DFT results

Task: estimate the SCAN result for Sn$_3$Pb$_3$Si$_2$ [P3m1].
Answer: DOS within ~0.2 eV of E$_F$ 0.205 states/eV per atom

Task: estimate the PET-OMAD-S (machine-learned potential) result for TiRuAl$_2$ [P4/mmm].
Answer: elastic stiffness constant C$_{44}$ 96.42 GPa, isotropic Poisson ratio (VRH) 0.268, aggregate compressional wave velocity V$_P$ 6.321 km s⁻¹, aggregate shear-wave velocity V$_S$ 3.559 km s⁻¹ and Debye temperature derived from elastic moduli 481.4 K

Q: What does OFR2 give for ordered AgTe$_{0.25}$S$_{1.75}$ [P1] (remark: doubtful)?
A: The directional harmonic mean hole mass ⟨1/m$_h$*⟩⁻¹ is 0.770 m0.

Q: What does GGA-PBEsol give for ScAg$_2$In$_4$ [P4/mmm]?
A: The DOS within ~0.2 eV of E$_F$ is 0.387 states/eV per atom, the Hill shear modulus is 31.87 GPa, the VRH Young's modulus is 83.71 GPa, the elastic stiffness constant C$_{11}$ is 125.9 GPa, the elastic stiffness constant C$_{12}$ is 36.14 GPa and the elastic stiffness constant C$_{13}$ is 58.59 GPa.

Q: What does PET-OMat-S+D3(BJ) (machine-learned potential) give for N$_2$SeS$_2$O$_2$ [C2/c]?
A: The lowest optical phonon frequency at Γ (imaginary shown as negative) is 55.00 cm⁻¹.

Q: What does rMS-RPBEl give for WAlO4 [Cmmm] (-4.5% uniaxial strain along [001])?
A: The average volume per atom is 10 Å3/atom.
In the lab, unstrained WAlO4 (C2/m) shows a volume of 9.78 Å³/atom (diffraction).

Task: estimate the PET-OMat-S (machine-learned potential) result for TiMoGeC$_3$ [P3m1] (on the lattice of TiMoSiC3).
Answer: lowest optical phonon frequency at Γ (imaginary shown as negative) 45.08 cm⁻¹

Q: What does optPBE-vdW give for HfSn2 [Cmcm] (-1.5% biaxial strain in the (001) plane)?
A: The DOS within ~0.2 eV of E$_F$ is 0.397 states/eV per atom, the total energy per atom referenced to zero strain is 3.312 meV/atom and the ⟨σ$_∥$⟩ (tension positive) is -1.518 GPa.

Task: estimate the r²SCAN result for ordered SrS$_{0.5}$Te$_{0.5}$ [R$\bar{3}$m].
Answer: average volume per atom 32 Å3/atom

Q: What does MS-B86bl give for InAl$_2$P$_3$ [I$\bar{4}$m2] (+1% biaxial strain in the (001) plane)?
A: The calculated band-gap energy is 1.9 eV.

Task: estimate the GGA-PBEsol result for LiLa2AuO2Se2 [P-4m2] (remark: without LO-TO splitting).
Answer: highest Γ-point phonon frequency 433 cm⁻¹

Q: What does r²SCAN+SOC give for MoNi2Ga [P4/mmm] (on the lattice of MoNi2Al)?
A: The DOS within ~0.2 eV of E$_F$ is 0.833 states/eV per atom.

Q: What does HSE give for ordered BaAgBiSe$_{0.5}$S$_{2.5}$ [Pm]?
A: The E$_f$ is -1.0 eV atom⁻¹.

Task: estimate the LDA result for Tl$_3$NbO$_4$ [Imm2].
Answer: average volume per atom 19 Å3/atom

Q: What does HSE give for MgZn$_2$S$_2$Se [I$\bar{4}$m2] (+1.5% shear strain between [110] and [001])?
A: The calculated band-gap energy is 3.2 eV.

Q: What does r²SCAN give for IrPt$_5$ [P2/m]?
A: The average volume per atom is 15 Å3/atom.

Q: What does r²SCAN give for CoNi$_3$Cu$_2$Sn$_2$ [Fmmm]?
A: The DOS within ~0.2 eV of E$_F$ is 0.419 states/eV per atom.

Q: What does HSE give for Mg$_2$PtAg [Pmmm] (remark: doubtful: it includes the strain energy of another functional's geometry)?
A: The E$_f$ is -0.6 eV atom⁻¹.

Task: estimate the r²SCAN result for Ir2Zn3 [R-3m].
Answer: DOS within ~0.2 eV of E$_F$ 0.833 states/eV per atom

Task: estimate the r²SCAN result for VMnGa [I4mm] (remark: without LO-TO splitting).
Answer: highest Γ-point phonon frequency 357 cm⁻¹

Task: estimate the SCAN result for RbBiS$_2$ [R3m].
Answer: E$_f$ -0.8 eV atom⁻¹

Q: What does HSE give for Nb$_2$Co$_3$Rh$_3$ [Fmmm]?
A: The calculated band-gap energy is 0.0 eV.

Task: estimate the rVV10 result for Bi$_2$Sb$_2$S$_3$ [R$\bar{3}$m].
Answer: E$_f$ -0.4 eV atom⁻¹

Task: estimate the GGA-PBEsol result for W$_2$GaC [R3m] (+1.2% biaxial strain in the (0001) plane) (remark: without LO-TO splitting).
Answer: highest Γ-point phonon frequency 664 cm⁻¹

Q: What does GGA-PBEsol give for MgGa$_3$O [Pm$\bar{3}$m] (remark: doubtful: the cell is unstable against strain in DFT)?
A: The elastic stiffness constant C$_{11}$ is 34.14 GPa, the elastic stiffness constant C$_{12}$ is 74.09 GPa and the elastic stiffness constant C$_{44}$ is -12.97 GPa.

Q: What does LDA give for BaCd$_2$O$_3$ [Immm]?
A: The Hill shear modulus is 38.40 GPa, the VRH Young's modulus is 104.0 GPa, the isotropic Poisson ratio (VRH) is 0.355, the aggregate compressional wave velocity V$_P$ is 4.705 km s⁻¹ and the aggregate shear-wave velocity V$_S$ is 2.233 km s⁻¹.

Task: estimate the HSEsol result for CaGa3 [Pm-3m].
Answer: bulk elastic modulus 53 GPa

Task: estimate the rev-vdW-DF2 result for ordered Hf$_{0.5}$Zr$_{1.5}$Au [P4mm] (remark: doubtful: it includes the strain energy of another functional's geometry).
Answer: E$_f$ -0.5 eV atom⁻¹

Q: What does r²SCAN give for AgMn$_2$GaSe$_4$ [I$\bar{4}$2m] (remark: not the ground state)?
A: The crystal density is 4.972 g/cm^3, the average nearest-neighbour interatomic distance is 2.480 Å, the lattice parameter along the a axis is 5.973 Å, the lattice parameter c is 11.30 Å and the mean Mn-site bond distance (CN = 4) is 2.546 Å.

Task: estimate the AM05 result for Y$_3$InN [Pm$\bar{3}$m].
Answer: DOS within ~0.2 eV of E$_F$ 0.379 states/eV per atom, Hill shear modulus 68.76 GPa, VRH Young's modulus 164.8 GPa, elastic stiffness constant C$_{11}$ 187.9 GPa, elastic stiffness constant C$_{12}$ 42.76 GPa and elastic stiffness constant C$_{44}$ 66.33 GPa

Task: estimate the r²SCAN result for ordered Zn$_{0.4}$Cd$_{0.6}$S$_{0.2}$Se$_{0.8}$ [Imm2] (remark: without LO-TO splitting).
Answer: highest Γ-point phonon frequency 285 cm⁻¹

Q: What does r²SCAN+rVV10 give for SnGe3S4 [Pm] (-1.2% biaxial strain in the (001) plane)?
A: The average volume per atom is 22 Å3/atom.